DFT results

PW91 gives a gallium-on-germanium substitution ($\mathrm{Ga_{Ge}}$) (site 2 of 2) in HfZrGe$_2$O$_8$ in I$\bar{4}$, No. 82 (1 out of 4) a net spin magnetic moment per cell of 1 Bohr magnetons and a maximum local spin moment of 0.097 Bohr magnetons.
DFT-PBEsol predicts that the (110) surface of Ac in Fm-3m (9.8 Å film) has a work function of 2.82 eV.
DFT-r2SCAN gives a neutral missing oxygen atom ($\mathrm{V_{O}}$) (next to 2 Ge and 1 Sn) in ordered Sn$_{0.5}$Ge$_{0.5}$O$_2$ in Pnc2, No. 30 (supercell of 24 atoms) a calculated maximum bandgap in the neighbourhood of the Fermi energy of 1.684 eV and a calculated ε(lowest unoccupied) − ε(highest occupied) of 1.684 eV.
DFT-r2SCAN gives the (110) surface of B19 TiAu martensite (film thickness 3.6 Å) a net magnetic moment μ of 0.76 Bohr magnetons per atom.
DFT-PBEsol gives the (001) surface of W$_2$MoSi$_6$ in C222, No. 21 (film thickness 13.2 Å) a specific surface energy of 2.27 J/m^2.
DFT-PBE gives the (110) surface of ordered Hf$_{0.5}$Ti$_{0.5}$N in P4/mmm, No. 123 (film thickness 10.9 Å) (remark: doubtful: it includes the strain energy of another functional's geometry) a specific surface energy of 1.24 J/m^2.
PET-MAD-S 1.6 (machine-learned potential) predicts that YInSc$_8$Ga$_2$N$_{12}$ in C2/m, No. 12 (remark: doubtful: the cell and its end members may not have kept one structure) has an energy relative to the composition-weighted average of YSc$_4$GaN$_6$ and InSc$_4$GaN$_6$ in their Cmmm forms of -8.742 meV per atom.
PET-OMat-S+D3(BJ) (machine-learned potential) predicts that a germanium-on-aluminum substitution ($\mathrm{Ge_{Al}}$) (site 3 of 6) in low-temperature Mn$_4$Al$_{11}$ (1 out of 22) has an energy of substitution of 0.25 eV.
DFT-r2SCAN predicts that Ta$_4$BC in I422, No. 97 has a calculated density of 15.63 g cm⁻³, a mean NN distance of 2.441 Å, an average distance between B and its 10 nearest neighbours of 2.446 Å and an average distance between C and its 10 nearest neighbours of 2.446 Å.
DFT-PBE gives TiSiC$_2$ in P6$_3$mc, No. 186 a V/N of 11.9 A^3/atom.
SevenNet-0 (machine-learned potential) gives the (010) surface of CoCuGeSi in Pmn2$_1$, No. 31 (film thickness 11.3 Å) a specific surface energy of 1.18 J/m^2.
PBE+D4 gives NaO3Br in P213 a formation energy of -0.60 eV per atom. In experiments on it, the formation enthalpy is -334.1 kJ/mol (298.15 K, National Bureau of Standards evaluation of thermochemical measurements).
DFT-PBEsol gives the (100) surface of ScTaB$_2$ in Pmn2$_1$, No. 31 (film thickness 4.7 Å) a specific surface energy of 2.88 J/m^2.
DFT-PBE predicts that the (11$\bar{2}$0) surface of ordered ZnS$_{0.5}$Te$_{0.5}$ in P3m1, No. 156 (film thickness 4.0 Å) has an electron affinity χ of 2.59 eV.
PBE+D3(BJ) gives a sheet of CdI2-type MgI2 in P-3m1 (2 layers) a directionally averaged hole effective mass (harmonic mean) of 0.662 m_0.
DFT (LDA) predicts that the (100) surface of SrPd$_2$P$_2$ in I4/mmm, No. 139 (film thickness 6.3 Å) (remark: doubtful: it includes the strain energy of another functional's geometry) has a specific surface energy of 1.12 J/m^2.